{"compound": "trigonal KInSe2", "space_group": "P-3m1, #164", "method": "DFT-PBEsol", "lowest optical phonon at the zone centre (negative if imaginary) [cm⁻¹]": 86.36, "mean electronic relative permittivity": 6.879, "long-wavelength refractive index (mean over directions)": 2.623}
{"compound": "rhombohedral Ti2NiAl3", "space_group": "R-3m, #166", "method": "PET-OMat-S (machine-learned potential)", "shear modulus (Hill average) [GPa]": 87.85, "Young's modulus (Hill average) [GPa]": 214.1, "elastic constant C11 [GPa]": 238.8, "elastic constant C12 [GPa]": 57.94, "elastic constant C13 [GPa]": 74.97, "elastic constant C33 [GPa]": 247.9}
{"compound": "orthorhombic Nb2PdSi2", "space_group": "Immm, #71", "method": "PET-OMat-S (machine-learned potential)", "volume [Å³ per atom]": 15.5}
{"compound": "monoclinic LuYTa2O8", "space_group": "P2, #3", "system": "on the lattice of LaYTa2O8", "method": "hybrid DFT (HSE06)", "computed band gap [eV]": 5.81}
{"compound": "tetragonal HfZr2RuN4", "space_group": "I4/mmm, #139", "method": "RPA@r2SCAN", "energy of formation [eV per atom]": -1.26}
{"compound": "monoclinic ordered Bi2S2.5Te0.5", "space_group": "C2/m, #12", "method": "DFT-PBEsol", "energy of formation [eV per atom]": -0.27}
{"compound": "cubic W6IrAl", "space_group": "Pm-3, #200", "method": "PET-OMat-S (machine-learned potential)", "shear modulus (Hill average) [GPa]": 137.4, "Young's modulus (Hill average) [GPa]": 352.4, "elastic constant C11 [GPa]": 553.3, "elastic constant C12 [GPa]": 128.5, "elastic constant C44 [GPa]": 101.9, "Poisson's ratio (Hill average)": 0.282}
{"compound": "rhombohedral AlB3As4", "space_group": "R3m, #160", "system": "at 4 GPa", "method": "DFT-PBEsol", "remark": "without LO-TO splitting", "top optical phonon [cm⁻¹]": 695}
{"compound": "trigonal HgMg3Se3Te", "space_group": "P3m1, #156", "method": "M06-SX", "computed smallest direct gap [eV]": 1.410}
{"compound": "orthorhombic ZrMoS4", "space_group": "Pmmn, #59", "method": "rVV10", "bulk modulus [GPa]": 50}
{"compound": "monoclinic ordered Cd0.5Hg0.5Se", "space_group": "Cm, #8", "method": "optB86b-vdW", "volume [Å³ per atom]": 29.5}
{"compound": "tetragonal Sr2CaAl", "space_group": "P4mm, #99", "method": "hybrid DFT (HSE06)", "bulk modulus [GPa]": 19}
{"compound": "Hf2Se3Te", "space_group": "P3m1", "method": "DFT (LDA)", "computed band gap [eV]": 0.00}
{"compound": "orthorhombic BaAg2SnS4", "space_group": "I222, #23", "measured": "band gap 1.77 eV (powder, UV-Vis-NIR diffuse reflectance)", "method": "GW (G₀W₀@HSE06)", "computed band gap [eV]": 1.80}
{"compound": "tetragonal W5Mo4", "space_group": "I4/mmm, #139", "system": "-3% biaxial strain in the (100) plane", "method": "PET-OMAD-S (machine-learned potential)", "lowest optical phonon at the zone centre (negative if imaginary) [cm⁻¹]": 120.1}
{"compound": "orthorhombic GaAl2P3", "space_group": "C222, #21", "method": "WC", "energy of formation [eV per atom]": -0.53}
{"compound": "KScSe2", "space_group": "R-3m", "method": "DFT-PBEsol", "volume [Å³ per atom]": 25.3}
{"compound": "hexagonal FeB2", "space_group": "P6/mmm, #191", "system": "on the lattice of MoB2", "method": "DFT (LDA)", "density of states within about 0.2 eV of the Fermi level [states/eV per atom]": 0.806, "mean Fermi velocity [10⁵ m/s]": 2.712, "spin polarisation near the Fermi level [%]": -5.03, "largest spin moment on one atom [μB]": 2.378}
{"compound": "orthorhombic V4MnOs5", "space_group": "Amm2, #38", "method": "DFT (r2SCAN)", "energy of formation [eV per atom]": -0.15}
{"compound": "trigonal Al3NP2", "space_group": "P3m1, #156", "system": "-2% biaxial strain in the (0001) plane", "method": "PET-OMat-S+D3(BJ) (machine-learned potential)", "volume [Å³ per atom]": 16.2}
{"compound": "Cu3Zn", "space_group": "Pmm2", "method": "DFT (r2SCAN)", "volume [Å³ per atom]": 11.9}
{"compound": "Ta2O5", "space_group": "Cmmm", "system": "at 1.5 GPa", "measured": "Ta2O5 (Pmmm) at ambient pressure: volume 12.73 Å³/atom (diffraction)", "method": "PET-OMAD-S (machine-learned potential)", "volume [Å³ per atom]": 13.7}
{"compound": "rhombohedral Ba2Rh2Zn", "space_group": "R-3m, #166", "method": "hybrid DFT (HSE06)", "remark": "doubtful", "density of states within about 0.2 eV of the Fermi level [states/eV per atom]": 0.437}
{"compound": "orthorhombic W2IrNi", "space_group": "Pmm2, #25", "system": "+3% uniaxial strain along [100]", "method": "DFT-PBEsol", "density of states within about 0.2 eV of the Fermi level [states/eV per atom]": 0.639, "mean Fermi velocity [10⁵ m/s]": 4.221, "uniaxial stress, positive in tension [GPa]": 12.85}
{"compound": "orthorhombic InGaAlN3", "space_group": "Pmm2, #25", "method": "DFT (r2SCAN)", "volume [Å³ per atom]": 12.3}
{"compound": "tetragonal ordered Mg0.5Cd0.5Se", "space_group": "P-4m2, #115", "system": "+0.75% biaxial strain in the (100) plane", "method": "hybrid DFT (HSE06)", "computed smallest direct gap [eV]": 2.293}
{"compound": "rhombohedral Hf2Ti3Rh", "space_group": "R-3m, #166", "method": "DFT-PBEsol", "density of states within about 0.2 eV of the Fermi level [states/eV per atom]": 1.239, "shear modulus (Hill average) [GPa]": 52.94, "Young's modulus (Hill average) [GPa]": 141.2, "elastic constant C11 [GPa]": 208.4, "elastic constant C12 [GPa]": 97.21, "elastic constant C13 [GPa]": 106.2}
{"compound": "orthorhombic Sc3Rh3Fe2CoCd3", "space_group": "Imm2, #44", "method": "HSE12s", "remark": "doubtful: it relaxed to a cell whose proportions differ from the given one's by over 8%", "computed band gap [eV]": 0.00}
{"compound": "rhombohedral Ti2Se3", "space_group": "R-3c, #167", "system": "+1% biaxial strain in the (0001) plane, other dimensions held", "method": "GFN1-xTB (tight binding)", "lowest optical phonon at the zone centre (negative if imaginary) [cm⁻¹]": 93.85}
{"compound": "rhombohedral Ge5SSe2Te2", "space_group": "R3m, #160", "method": "hybrid DFT (HSE06)", "remark": "doubtful", "hole mass (harmonic mean over directions) [m_e]": 0.043}
{"compound": "orthorhombic ScFeO3", "space_group": "Amm2, #38", "method": "LAK", "remark": "not the ground state; doubtful: it includes the strain energy of another functional's geometry", "energy of formation [eV per atom]": -2.81}
{"compound": "tetragonal MgGa2GeN4", "space_group": "I-42m, #121", "system": "-1% uniaxial strain along [001]", "method": "hybrid DFT (HSE06)", "lattice constant a [Å]": 4.589, "lattice constant c [Å]": 8.720, "density [g/cm³]": 5.288, "mean distance to the nearest neighbour [Å]": 1.908, "shortest distance from Mg to its first shell of neighbours [Å]": 2.060, "longest distance from Mg to its first shell of neighbours [Å]": 2.060}